1. TiRh4Zn2Ge (P4/mmm), -1% biaxial strain in the (001) plane: PET-MAD-S 1.6 (machine-learned potential) atomic volume 14 Å³ per atom
2. Sr2Mo2CP2 (C2/m), on the lattice of Sr2Mn2CP2: PBEsol+DMFT calculated E_gap 0.0 eV
3. triclinic ordered Pb2Cu2Te0.5S0.5Se2 (No. 2), biaxially strained by -2.4% in the (100) plane: LDA calculated E_gap 0.0 eV
4. C2Cl3N (P21/c), at 1.5 GPa: r2SCAN+D3(BJ) electron effective mass 1.23 m_0
5. C20H12Cl2N4O4 (Cc): HSE06+D3(BJ) (remark: doubtful: the cell isn't fully relaxed) atomic volume 11 Å³ per atom
6. rhombohedral IGZO (No. 160): PBEsol+D3 electron effective mass 0.19 m_0 [expt.: InGaZnO4 (R-3m): electron mass 0.2 m_e (Seebeck coefficient against carrier density)]
7. hexagonal magnesium boron nitride (No. 194): HSE06 calculated E_gap 2.6 eV
8. Ga5N2PBi2 (R3m): HSE06 calculated E_gap 0.0 eV
9. Fe2CoPd3Ni2 (R3m), at 1.5 GPa: MACE-MPA-0 (machine-learned potential) atomic volume 13 Å³ per atom
10. orthorhombic InTa7 (No. 65), pressurized to 3 GPa: WC calculated E_gap 0.0 eV
11. BaPb2O3 (C2/c), at 2 GPa: MS1 strong optical absorption onset E_onset at 10 μm⁻¹ 2.539 eV, reflectance at 589 nm 23.38 %, 589 nm refractive index 2.867, 589 nm extinction coefficient 0.109, 193 nm refractive index 1.547, 193 nm extinction coefficient 1.431
12. triclinic C16H4F10N4 (No. 2), pressurized to 4 GPa: HSE06+D3(BJ) (remark: doubtful) hole effective mass mh* harmonically averaged over directions 3.123 m_0
13. tetragonal ZnAuNi2 (No. 123), pressurized to 5 GPa: HSE06 (remark: doubtful: the cell isn't fully relaxed) density of states within about 0.2 eV of the Fermi energy 0.275 states/eV per atom, spin polarization near the Fermi level -40.19 %, max. atomic spin moment ms 0.497 μ_B
14. orthorhombic SnAlLiSc (No. 47): OFR2 formation energy per atom -0.5 eV/atom
15. trigonal LiAg8 (No. 164): MN15-L density of states within about 0.2 eV of the Fermi energy 0.267 states/eV per atom
16. MgV2O5 (Cmcm), at 6 GPa: PBEsol+DMFT largest lasting magnetic moment of any d shell in the paramagnetic regime 1.011 μ_B, largest instantaneous d-shell magnetic moment 1.592 μ_B
17. trigonal Ru2CeMgP2 (No. 164): PBEsol atomic volume 16 Å³ per atom
18. V3TaS2Se4Te2 (P3m1): rev-vdW-DF2 density of states within about 0.4 eV of the Fermi energy 0.587 states/eV per atom, spin polarization near the Fermi level -17.82 %, max. atomic spin moment ms 0.898 μ_B
19. tetragonal NiCo2W (No. 123): MS1 (remark: doubtful: the average over energy may be far from the value at the Fermi level itself, and can even change the other way) density of states within about 0.2 eV of the Fermi energy 0.620 states/eV per atom
20. hexagonal CuSc2Ge3 (No. 187): PET-OMAD-S (machine-learned potential) (remark: without LO-TO splitting) highest Γ-point phonon frequency 258 cm⁻¹
21. orthorhombic PtTbC2 (No. 38), uniaxial [100] strain of -1%: r²SCAN calculated E_gap 0.0 eV
22. triclinic C24H10F24N10Rh2 (No. 2): rVV10 atomic volume 12 Å³ per atom [expt.: volume 12.58 Å³/atom (100 K, diffraction)]
23. tetragonal VRb2Br5 (No. 107), uniaxial [001] strain of -2.4%: mBEEF spin polarization near the Fermi level 100 %, max. atomic spin moment ms 2.066 μ_B
24. BeSe2 (C2/m), at 2 GPa: GFN1-xTB (tight binding) (remark: doubtful) ΔH relative to Pnnm 8.810 meV atom⁻¹